crystal	space group	case	functional	remark	result	observed
Co<sub>3</sub>O<sub>4</sub>	Fd-3m, cubic	-	vdW-DF-cx	not the ground state	largest local spin magnetic moment μ<sub>spin</sub> 2.316 μB	ordered moment 3.02 μB (normal spinel, for Co)
CdCoO<sub>3</sub>	P4/mmm, tetragonal	at a pressure of 6 GPa	PBEsol	-	ΔV/V -3.192 %	-
In<sub>2</sub>AlGaO<sub>6</sub>	R3, rhombohedral	-	PBE	-	E<sub>form</sub> -1.9 eV atom⁻¹	-
Ga<sub>4</sub>P<sub>3</sub>As	Amm2, orthorhombic	+1.5% [100] uniaxial strain	PBEsol	-	maximum first-shell bond length around phosphorus 2.389 Å; average transverse strain -0.345 %	-
TaNb<sub>2</sub>N<sub>3</sub>	P-6m2, hexagonal	(0001) biaxial strain, ε = +1.5%	PBE	-	DOS within ~0.2 eV of E<sub>F</sub> 0.098 states/eV per atom	-
HfNF	F-43m, cubic	-3.6% strain along the [111] axis, no transverse cell relaxation	r2SCAN+D3(BJ)-ATM	-	average high-frequency dielectric constant 5.597	-
tetragonal SnRuPb2O6	P4/mmm	-	SCAN	-	theoretical electronic band gap 0.0 eV	-
Sc2Al3B3N8	Pm	at 2 GPa	HSE06	-	theoretical electronic band gap 3.5 eV	-
Ge<sub>4</sub>C	I-4m2, tetragonal	-	revTPSS	-	DOS within ~0.2 eV of E<sub>F</sub> 0.093 states/eV per atom	-
Li<sub>2</sub>FeTe<sub>2</sub>	P-4m2, tetragonal	alternating spin-up and spin-down (110) planes	r2SCAN	-	largest local spin magnetic moment μ<sub>spin</sub> 3.318 μB	-
zinc-blende GaN	F-43m, cubic	+1% [111] uniaxial strain	revPBE	-	strain energy E<sub>s</sub> 1.176 meV per atom; uniaxial stress σ (positive in tension) 3.212 GPa	-
Li2LaIn	Fm-3m	-	PBE	-	atomic volume 23 Å3/atom	-